- cubic F2Hg: PBEsol+D3(BJ) average volume per atom 14 Å³/atom; vs measured: volume 14.17 Å³/atom (diffraction)
- ordered In0.625Al0.375P [R3m, No. 160], R3m ordered phase, 12% dissimilar pairs: SevenNet-0 (machine-learned potential) average volume per atom 24 Å³/atom
- Ge7Pb [Pmm2, No. 25]: DFT (r2SCAN) average volume per atom 25 Å³/atom
- Ge4NiPd2Pt [Pm, No. 6]: SCAN average volume per atom 15 Å³/atom
- Cs4Rb2Co2O5 [C2/m]: PBE+U average volume per atom 25 Å³/atom
- GeBiSb3Te7 [P3m1]: rev-vdW-DF2 average volume per atom 32 Å³/atom
- AgAuTe [Cmcm, No. 63]: SevenNet-0 (machine-learned potential) average volume per atom 27 Å³/atom
- AsCdHgI [R3m, No. 160], under biaxial strain of +0.75% in the (11-20) plane: MACE-MPA-0 (machine-learned potential) average volume per atom 35 Å³/atom